- FeCo2Sn intermetallic in P4/mmm, -0.8% (001) biaxial strain: DFT-PBEsol magnetic moment 1.27 μB/atom [experiment: FeCo2Sn (Fm-3m): saturation moment per atom 1.295 μB (film, 5 K, magnetometry)]
- Sc2Co2Al intermetallic in Immm: DFT-PBEsol enthalpy of formation -0.48 eV atom⁻¹